First-principles data

Compound	Space group	Case	Theory	Remark	Result	observed
CrBiMoSb3	Pm	-2.4% [100] uniaxial strain	MACE-MPA-0 (machine-learned potential)	-	strain energy per atom 3.227 meV/atom; uniaxial stress (tension positive) -1.720 GPa	-
Tl2In2IClBr2	P4mm	-3.6% uniaxial strain along [110], other dimensions held	HSE06@PBE	-	theoretical smallest valence-to-conduction band gap at the same k-point 1.915 eV	-
Sc5Al3N8	R-3m	-1.5% [1-100] uniaxial strain	r²SCAN	-	mean lateral strain ε_lat 0.331 %	-
SiPb	I-4m2	-	DFT-LDA	-	average volume per atom 22.9 Å³/atom	-
SnGeO4	P2_1/c	ε_biax = -1.5% in the (100) plane	PET-OMat-S (machine-learned potential)	-	strain energy per atom 4.829 meV/atom; avg. in-plane stress (+ = tension) -4.777 GPa	-
germanium(II) selenide	-	atomically thin sheet	GGA-PBEsol	-	lowest optical-branch frequency at the BZ center (negative for an imaginary mode) 70.81 cm-1	-
W3CrO12	Pmm2	-	GGA-PBEsol	-	E_form -2.01 eV atom⁻¹	-
moncheite (platinum ditelluride)	-	+3% strain along [0001], no Poisson relaxation	r2SCAN+rVV10	-	D(E) averaged from about 0.2 eV below to about 0.2 eV above EF 0.388 states/eV per atom; average band velocity magnitude at EF 5.218 10⁵ m/s; strain energy per atom 2.339 meV/atom; uniaxial stress (tension positive) 1.001 GPa	-
SnGeSe2	Pmn2_1	ε_biax = -0.8% in the (010) plane	WC	doubtful: the gap is so narrow that the bands may be inverted	me* 0.21 mₑ	-
rhombohedral perovskite lanthanum aluminium oxide	-	-	GGA-PBE	-	average volume per atom 11.1 Å³/atom	volume = 11.05 Å³/atom (diffraction)
GeSn2	P-3m1	external pressure of 4.5 GPa	PW91	-	D(E) averaged from about 0.2 eV below to about 0.2 eV above EF 0.073 states/eV per atom	-
FeBi2SnO6	Cm	-	r2SCAN+rVV10	not the ground state; doubtful: it includes the strain energy of another functional's geometry	E_form -1.42 eV atom⁻¹	-
ScBi2GaO6	R-3	ε_biax = -2% in the (0001) plane	r²SCAN	-	theoretical smallest valence-to-conduction band gap at the same k-point 3.041 eV	-
LiNiF3	R-3	-	r²SCAN	-	largest atomic spin magnetic moment 1.750 μB	-
Si3Ge5	Pmm2	ε_biax = -0.75% in the (100) plane	PET-OMat-S (machine-learned potential)	-	average volume per atom 22.1 Å³/atom	-
TaNb2C3	Immm	-2.25% [001] uniaxial strain	LAK	-	D(E) averaged from about 0.2 eV below to about 0.2 eV above EF 0.316 states/eV per atom	-
AgInSeS	I2_12_12_1	ε_biax = -1% in the (010) plane	GGA-PBE	-	unit cell dimension a 5.931 Å; cell length b 6.189 Å; c-axis lattice parameter 11.68 Å; theoretical density 5.168 g/cm³; average nearest-neighbor distance 2.557 Å; d_min(S–first shell) 2.525 Å	-
FePt3Ni2	Pmmm	-	GGA-PBEsol	doubtful: the average over energy may be far from the value at the Fermi level itself, and can even change the other way	D(E) averaged from about 0.4 eV below to about 0.4 eV above EF 1.236 states/eV per atom; degree of spin polarisation around EF -40.71 %	-
L12 MnPt3	Pm-3m	-	WC	-	magnetic moment per atom 1.04 μB/atom	saturation moment per atom = 1.01 μB (Cu3Au type, 0 K, ordered state)
CdZn3STe3	Pmm2	-	PET-MAD-S 1.6 (machine-learned potential)	-	B0 48 GPa	-
Sr2CdGaBi4	I-4m2	-	PET-OMAD-S (machine-learned potential)	-	Voigt–Reuss–Hill shear modulus 14.74 GPa; E_Hill 38.85 GPa; elastic stiffness coefficient c11 56.79 GPa; elastic stiffness coefficient c12 39.94 GPa; elastic stiffness coefficient c13 27.43 GPa; elastic stiffness coefficient c33 36.11 GPa	-
MgZnO2	P-4m2	shear strain of +3.6% between the [100] and [001] directions	GW (G0W0 from PBE)	-	theoretical energy band gap 3.87 eV	Mg0.5Zn0.5O (alloy): band gap = 4.5 eV (film)
GeSi2N4	P21/m	-	GGA-PBEsol	-	ε(0) 8.7	-
WTiO4	Cmmm	-3% [100] uniaxial strain	GGA-PBE	-	unit cell dimension a 6.484 Å; cell length b 6.902 Å; c-axis lattice parameter 2.922 Å; theoretical density 7.509 g/cm³; average nearest-neighbor distance 1.971 Å; d_min(Ti–first shell) 1.958 Å	-
Bi2Te	P-3m1	ε_biax = -0.75% in the (0001) plane	PBE+D3	doubtful	D(E) averaged from about 0.4 eV below to about 0.4 eV above EF 0.527 states/eV per atom	-
In3Ga2NSb4	R3m	-	GGA-PBE	-	E_form 0.07 eV atom⁻¹	-
trigonal tellurium	P3_121	-3% [1-100] uniaxial strain	PBEsol+D4	-	strain energy per atom 3.342 meV/atom; uniaxial stress (tension positive) -1.164 GPa	-
zirconium(III) nitride	P6_3/mmc	under biaxial strain of -4.5% in the (0001) plane, other dimensions fixed	PET-OMat-S (machine-learned potential)	-	lowest optical-branch frequency at the BZ center (negative for an imaginary mode) 193.7 cm-1	-
Ag2CuAl	P3m1	-	MACE-MPA-0 (machine-learned potential)	-	elastic stiffness coefficient c44 33.45 GPa; Poisson's ratio from the Hill-averaged bulk and shear moduli 0.342; longitudinal acoustic velocity (polycrystalline average) 4.070 km/s; S-wave velocity of the polycrystalline material 1.996 km/s; θD from the mean sound velocity 265.1 K	-
Ti2TaNbSi8	Cm	+1% [001] uniaxial strain	GGA-PBE	-	D(E) averaged from about 0.4 eV below to about 0.4 eV above EF 0.409 states/eV per atom	-
Cd5Hg2SeTe6	Imm2	-	PET-OMAD-S+D3(BJ) (machine-learned potential)	-	Voigt–Reuss–Hill shear modulus 11.69 GPa; E_Hill 32.33 GPa; Poisson's ratio from the Hill-averaged bulk and shear moduli 0.383; longitudinal acoustic velocity (polycrystalline average) 3.041 km/s; S-wave velocity of the polycrystalline material 1.324 km/s; θD from the mean sound velocity 140.0 K	-
Li6S2HI	C2	-	PET-OMat-S+D3(BJ) (machine-learned potential)	-	E_form -1.13 eV atom⁻¹	-